## La2Ag2Zr3O10 in I4/mmm
rVV10 results
remark: doubtful: it includes the strain energy of another functional's geometry
ΔHf: -2.9 eV/atom

## zinc-blende GaSb in F-43m, no. 216
revPBE results
remark: without LO-TO splitting
highest phonon wavenumber at q = 0 (without LO–TO splitting): 208 cm-1
measured: highest zone-centre phonon = 225.6 cm⁻¹ (zinc blende, Raman scattering)

## wurtzite AlAs in P63mc, no. 186, -3% biaxial strain in the (0001) plane
PBE results
strain energy per atom: 21.68 meV per atom
⟨σ∥⟩ (tension positive): -5.101 GPa

## In5GaAl2P6Sb2 in Pm
PBEsol results
ΔHf: -0.2 eV/atom

## Mn2OS in R-3m, no. 166
PBEsol results
net magnetic moment μ: 0.0 μB/atom

## ordered AlSb0.6As0.4 in I-4m2, no. 119
HSE06 results
calculated bandgap: 1.5 eV

## 1T-HfS2 in P-3m1, no. 164, +2% uniaxial strain along [1-100]
r2SCAN+D3(BJ)-ATM results
strain energy per atom: 3.947 meV per atom
uniaxial stress σ (positive in tension): 2.791 GPa

## ScMg4Ca in P-6m2, no. 187
MACE-MPA-0 (machine-learned potential) results
C44: 15.71 GPa

## WSSe, ultrathin sheet, -2% biaxial strain in its plane
PBEsol results
lowest optical-branch frequency at the BZ center (negative for an imaginary mode): 203.5 cm-1

## Bi2Te3, ultrathin sheet, +3% uniaxial strain along a shortest lattice vector, other dimensions held
RPBE+D3 results
calculated lowest direct bandgap: 1.141 eV

## TiWHf2O8 in C2/m, no. 12, +0.8% biaxial strain in the (010) plane
PBE results
lattice parameter a: 9.716 Å
cell parameter along the b axis: 6.195 Å
cell length c: 4.838 Å
ρ_calc: 8.174 g/cc
avg. NN distance rNN: 2.026 Å
minimum first-shell distance around Hf: 2.068 Å

## Sn2CuAg5 in Pmm2, no. 25, -1.5% uniaxial strain along [100]
PBE results
calculated bandgap: 0.0 eV

## W4S3Se5 in P3m1, +2.25% uniaxial strain along [0001], other dimensions held
GFN1-xTB (tight binding) results
remark: doubtful: it relaxed to a cell whose proportions differ from the given one's by over 8%
me*: 0.80 m_e

## NiTlSb2 in P-4m2, no. 115
SevenNet-l3i5 (machine-learned potential) results
mean atomic volume: 29 A^3/atom

## monoclinic HfO2 in P21/c, no. 14
MACE-MPA-0 (machine-learned potential) results
compression modulus: 206 GPa
measured: bulk modulus = 195 GPa (X-ray diffraction under pressure)

## Al5ScN6 in C2/m, no. 12
PBEsol results
remark: without LO-TO splitting
highest phonon wavenumber at q = 0 (without LO–TO splitting): 752 cm-1

## Al4PAs3 in Amm2
GFN1-xTB (tight binding) results
remark: without LO-TO splitting
highest phonon wavenumber at q = 0 (without LO–TO splitting): 392 cm-1

## ordered Sn0.25Si0.75 in P3m1, no. 156
HSE06 results
calculated bandgap: 0.5 eV

## SnTi5N8 in R-3m, on the lattice of SnGe5N8
PBEsol results
calculated lowest direct bandgap: 0.748 eV

## NiPdSi2 in Pmn21, no. 31, +2% uniaxial strain along [001]
LDA results
longest Si–X distance (X = first-shell neighbor): 2.677 Å
mean transverse normal strain: -0.689 %

## natrite (Na2CO3), +3% biaxial strain in the (001) plane
PBEsol results
mean atomic volume: 12 A^3/atom
measured: unstrained Na2CO3 (C2/m): volume = 11.39 Å³/atom (110 K, diffraction)

## RuMoN2 in P-3m1, no. 164
r2SCAN results
remark: doubtful: the cells may differ in a second way, such as a distortion that only some of them made, so their differences needn't come from the stated change
density of states N(E) averaged over approximately EF ± 0.4 eV: 0.722 states/eV per atom

## ordered Hf0.5Zr0.5O2 in Pc, no. 7, -0.8% biaxial strain in the (001) plane
PET-OMAD-S (machine-learned potential) results
remark: without LO-TO splitting
highest phonon wavenumber at q = 0 (without LO–TO splitting): 722 cm-1

## ReSTe, ultrathin sheet, on the lattice of NbSTe
RPBE results
remark: doubtful
maximum local spin moment: 0.050 Bohr magnetons

## CsK2Ni2F7 in I4/mmm
PBE+U results
lattice parameter a: 4.150 Å
cell length c: 21.68 Å

## SnNbS4, ultrathin sheet
PBE results
E_vac − EF: 6.1 eV

## Bi2SnTe4 in I-4m2, no. 119, -1% uniaxial strain along [001]
PBE results
mean atomic volume: 36 A^3/atom

## Sn3HfO8 in Fmm2, no. 42, at 3 GPa
PBE results
remark: doubtful: it relaxed to a cell whose proportions differ from the given one's by over 8%
mean atomic volume: 28 A^3/atom

## rock-salt YbS
PBE results
me*: 0.36 m_e

## ordered GaSe0.5S0.5 in P63mc, no. 186
PBE+D3(BJ) results
calculated bandgap: 1.2 eV

## ordered CdS0.5Se0.5 in R3m, no. 160
LDA results
calculated bandgap: 0.4 eV

## Ru in Fm-3m, no. 225
PBE results
compression modulus: 308 GPa
measured: Ru (P63/mmc): bulk modulus = 320.8 GPa (298 K, isothermal)